First-principles data

Task: estimate the hybrid DFT (HSE06) result for Mg3BN3 (space group P4/mmm).
Answer: calculated bandgap 1.3 eV

Q: What does HSE06+D3 give for thorium nitride iodide (space group R-3m, no. 166)?
A: The calculated lowest direct bandgap is 2.84 eV and the volumetric mass density is 8.25 g/cm3.

Q: What does our DFT code (PBEsol) give for AlN: AlN with 1 C and 2 O added, and 2 N removed, structure aca7c9?
A: The energy relative to the starting structure is -1.54 eV.

Task: estimate the DFT (r2SCAN) result for beta-cadmium monouranate.
Answer: volumetric mass density 8.05 g/cm3, E_compound − E_competing phases -61 meV atom⁻¹ and cohesive energy per atom 5.64 eV per atom

Task: estimate the DFT (r2SCAN) result for Al2YLaO6 (space group R32, no. 155).
Answer: volumetric mass density 5.95 g/cm3 and cohesive energy per atom 6.82 eV per atom

Task: estimate the hybrid DFT (HSE06) result for SnLi6Ge2O9 (space group C2, no. 5).
Answer: calculated bandgap 5.8 eV

Q: What does DFT (r2SCAN) give for Si: the Si(001) surface with 2 Br and 2 Si added, structure 8ee491?
A: The energy relative to the starting structure is -2.52 eV.

Q: What does DFT (r2SCAN) give for Rh3Ti6Y (space group Pmma, no. 51)?
A: The magnetic moment is 0.0 μ_B/atom.

Task: estimate the r2SCAN+rVV10 result for NaGeSbTe3 (space group P3m1, no. 156).
Answer: magnetic moment 0.0 μ_B/atom

Task: estimate the r2SCAN+rVV10 result for defect chalcopyrite ZnGa2Te4 (space group I-4).
Answer: magnetic moment 0.0 μ_B/atom

Task: estimate the HSE06 with charged-cell correction result for 4H-SiC, doped with 10^17.8 cm⁻³ Al, grown at 1875 °C with anion share 1 and 10^−1.7 bar of hydrogen (remark: hydrogen from H2 or its compound with the anion, whichever gives it the lower chemical potential).
Answer: acceptor binding energy 0.213 eV

Task: estimate the DFT (r2SCAN) result for Mg5NaO5F (space group P4/mmm, no. 123).
Answer: magnetic moment 0.0 μ_B/atom

Q: What does HSE06+D3 give for PbSbO3Cl (space group R-3, no. 148)?
A: The mean atomic volume is 19 Å^3/atom.

Q: What does VASP (PBE, half hole) give for HO–Si–CH2–Si(NH)–NH2 dimers at −1% strain?
A: The shift of the oxygen 1s core level is -0.76 eV, the shift of the nitrogen 1s core level is 0.44 eV, the left-atom Si 2p BE shift is 1.20 eV and the right-atom Si 2p core level shift is 1.26 eV.

Task: estimate the r2SCAN+rVV10 result for PaAgTe3 (space group Cm, no. 8).
Answer: formation energy from the elements -0.6 eV per atom

Task: estimate the DFT (r2SCAN) result for Al2Ga2Ru4Si (space group I4/mmm, no. 139).
Answer: volumetric mass density 8.72 g/cm3, E_compound − E_competing phases 63 meV atom⁻¹, cohesive energy per atom 5.34 eV per atom and N(EF) 0.45 per eV per atom

Task: estimate the DFT (r2SCAN) result for NiBa2P (space group Amm2, no. 38).
Answer: formation energy from the elements -0.7 eV per atom

Q: What does our DFT code (PBE, 216 sites) and PyCCE give for a charge-neutral SV centre with a single back-site germanium in 3C-SiC with 1.1% carbon-13 and 0.56% silicon-29?
A: The mean number of nuclear memory spins per centre is 0.192, the T2,Ramsey is 3.70 µs and the T2^Hahn is 2.81 ms.

Task: estimate the DFT (r2SCAN) result for DyTi2Ga4 (space group I4/mmm).
Answer: mean atomic volume 18 Å^3/atom

Q: What does DFT (r2SCAN) give for Zr2Hf(401) surface (space group C2/m, no. 12)?
A: The E_surf is 1.8 J m-2.

Q: What does r2SCAN+U give for CrLiGeO4 (space group Pmc2_1, no. 26)?
A: The site magnetic moment (max.) is 2.40 μ_B, the magnetic polarization J is 0.00 T and the energy gain of the FM state over the most stable alternative spin configuration is -25 meV per magnetic atom.

Q: What does DFT (r2SCAN) give for PtBaSi (space group P2_13, no. 198)?
A: The magnetic moment is 0.0 μ_B/atom.

Q: What does our DFT code (PBEsol) give for TiN: the TiN(001) surface with 3 O added, structure f76831?
A: The energy relative to the starting structure is -1.06 eV.

Q: What does DFT (r2SCAN) give for orthorhombic gadolinium scandium oxide?
A: The mean atomic volume is 13 Å^3/atom.
As measured, it has a volume of 12.47 Å³/atom (diffraction).